First-principles data

When tetragonal Zr$_{4}$AlAs in #124 is calculated with AM05, the density of states within about 0.4 eV of the Fermi level is 0.682 states/eV per atom.

We ran v2-sregTM on the (11-20) surface of Pt3Ag in R-3m (8.3 Å film) and found that its calculated band gap is 0.0 eV.

When Au substituting for Zn (6-fold site) in Cu2ZnO4 in R3m (1 in 4) is calculated with HSE06 hybrid DFT (remark: doubtful: this method may have relaxed the cell to another structure than the given one), the density of states within about 0.4 eV of the Fermi level is 0.325 states/eV per atom.

We ran DFT (PBEsol) on a (110)-oriented tetragonal ordered PbS$_{0.5}$Se$_{0.5}$ surface in #141 (8.5 Å film) and found that its ionization potential is 4.7 eV.

When triclinic Sn$_{3}$InGe$_{11}$C$_{3}$ in #1 (middle pair) is calculated with DFT (PBEsol), the density of states within about 0.4 eV of the Fermi level is 0.149 states/eV per atom.

We ran rVV10 on a neutral Cu vacancy (V$_{\mathrm{Cu}}$) in trigonal Cu$_{2}$PtC$_{6}$N$_{8}$H$_{6}$ in #164 (69-atom cell, from the pure elements) (remark: doubtful: the cell isn't fully relaxed) and found that its defect formation energy is 2.2 eV.

When the neutral H interstitial (H$_{\mathrm{i}}$) in tetragonal LaCoC in #131 (24-atom cell) is calculated with PBEsol+DMFT, the largest lasting moment of a d shell in the paramagnet is 0.794 μB and the largest instantaneous moment of a d shell is 1.562 μB.

When a (100)-oriented tetragonal CaRuCuSi$_{2}$ surface in #119 (8.0 Å film) is calculated with N12, the density of states within about 0.2 eV of the Fermi level is 0.628 states/eV per atom.

We ran HISS on a (101)-oriented tetragonal Sc$_{3}$CuAl$_{2}$ surface in #123 (15.3 Å film) and found that its work function is 3.7 eV.

When a (11-20)-oriented rhombohedral CsClF$_{6}$ surface in #166 (14.3 Å film) is calculated with DFT (PBEsol), the electron affinity is 4.8 eV.

When orthorhombic NaAcPb2Se2S2 in Imm2 is calculated with HSE06 hybrid DFT, the volume is 28 Å³ per atom.

We ran PET-OMAD-S (machine-learned potential) on rhombohedral Ti$_{7}$C$_{3}$N$_{4}$ in #166 and found that its bulk modulus is 261 GPa.

We ran r2SCAN meta-GGA on a (110)-oriented alpha-Li$_{2}$O surface (4.9 Å film) and found that its ionization potential is 5.0 eV.

We ran r2SCAN meta-GGA on SrZnF4 in I41/a and found that its volume is 14 Å³ per atom. When SrZnF4 (I41/a) is measured, the volume is 14.42 Å³/atom (diffraction).

When tetragonal Pd$_{5}$HgSe in #123 is calculated with DFT (PBEsol), the density of states within about 0.4 eV of the Fermi level is 0.368 states/eV per atom.

We ran r2SCAN-L on Pt incorporated on the Fe sublattice (Pt$_{\mathrm{Fe}}$) (next to 4 Fe and 4 Ga) in orthorhombic Fe$_{3}$Co$_{3}$Ga$_{2}$ in #47 (16.7% Pt) and found that its density of states within about 0.4 eV of the Fermi level is 0.499 states/eV per atom, its spin polarisation near the Fermi level is -21.35 %, its net spin moment of the cell is 21.28 μB and its largest spin moment on one atom is 2.847 μB.

We ran HSE06 hybrid DFT on the (11-20) surface of RbLuO2 in P63/mmc (6.8 Å film) and found that its mean distance to the nearest neighbour is 2.264 Å, its distance between the film's outermost nuclei is 6.875 Å and its shortest distance between two atoms is 2.059 Å.

We ran rVV10 on trigonal Y$_{2}$CI$_{2}$ in #164 and found that its mean electron mass is 0.44 electron masses.

When a neutral Pt vacancy (V$_{\mathrm{Pt}}$) in tetragonal RhPtCu$_{2}$ in #123 (32-atom cell, from the pure elements) is calculated with r2SCAN meta-GGA, the defect formation energy is 1.6 eV.

We ran optB86b-vdW on a (100)-oriented tetragonal HfCuSiAs surface in #129 (7.2 Å film) (remark: doubtful: it includes the strain energy of another functional's geometry) and found that its surface energy is 1.9 J/m².

We ran HISS+SOC on a (110)-oriented tetragonal SnPtO$_{4}$ surface in #109 (11.6 Å film) and found that its ionization potential is 8.7 eV.

We ran r2SCAN meta-GGA on a neutral Cd vacancy (V$_{\mathrm{Cd}}$) (site 3 of 4) in rhombohedral ordered CdS$_{0.25}$Te$_{0.75}$ in #160 (32-atom cell) and found that its mean outward shift of the defect site's first shell of neighbours is -0.004 Å and its largest shift of a host atom is 0.389 Å.

When a (110)-oriented orthorhombic Zn$_{3}$S$_{2}$Se surface in #36 (7.6 Å film) is calculated with HSE06 hybrid DFT, the surface energy is 0.4 J/m².

We ran HSE06 hybrid DFT on a neutral Ga vacancy (V$_{\mathrm{Ga}}$) (site 1 of 3) in monoclinic Ga$_{3}$Al$_{4}$P$_{6}$As in #8 (28-atom cell) (remark: doubtful: the moment doesn't fit the electron count, so bands are partly filled on this k-mesh) and found that its calculated widest gap near the Fermi level is 1.192 eV, its calculated gap between filled and empty levels is 0.000 eV, its net spin moment of the cell is 2 μB and its largest spin moment on one atom is 0.424 μB.

We ran HSE06 hybrid DFT on the neutral Li interstitial (Li$_{\mathrm{i}}$) in monoclinic Pb$_{7}$SSe$_{4}$Te$_{2}$ in #12 (42-atom cell, from the pure elements) (remark: doubtful: it includes the strain energy of another functional's geometry) and found that its defect formation energy is -0.4 eV.

We ran r2SCAN meta-GGA on tetragonal TiGaAl in #141 and found that its lattice constant a is 3.937 Å and its lattice constant c is 24.11 Å.

We ran r2SCAN+SOC on the (110) surface of Ti3MoGa2 in P4/mmm (11.3 Å film) and found that its surface energy is 2.0 J/m².

When Lu incorporated on the Cr sublattice (Lu$_{\mathrm{Cr}}$) in AlB2-type CrB$_{2}$ in #191 (1 in 8) is calculated with HSE06 hybrid DFT, the density of states within about 0.4 eV of the Fermi level is 0.177 states/eV per atom, the spin polarisation near the Fermi level is 10.98 %, the net spin moment of the cell is 15.92 μB and the largest spin moment on one atom is 2.558 μB.

We ran r2SCAN meta-GGA on Mn substituting for Ir in NaBaIrH6 in F-43m (1 in 4) and found that its substitution energy is 2.9 eV.

When hexagonal Ti$_{6}$BP$_{2}$ in #189 is calculated with DFT (PBEsol), the density of states within about 0.4 eV of the Fermi level is 0.476 states/eV per atom.

We ran DFT (PBEsol) on a neutral vanadium self-interstitial in orthorhombic Ca$_{2}$VN$_{3}$ in #36 (36-atom cell) and found that its net spin moment of the cell is 1 μB and its largest spin moment on one atom is 0.377 μB.

When Sn incorporated on the Te sublattice (Sn$_{\mathrm{Te}}$) in 2H-WTe$_{2}$ (1 in 16) is calculated with rSCAN, the calculated widest gap near the Fermi level is 0.409 eV and the calculated gap between filled and empty levels is 0.000 eV. In experiments on WTe2 (1T' monolayer, Pmn21), the band gap is 0.06 eV (monolayer, film, doped, ARPES).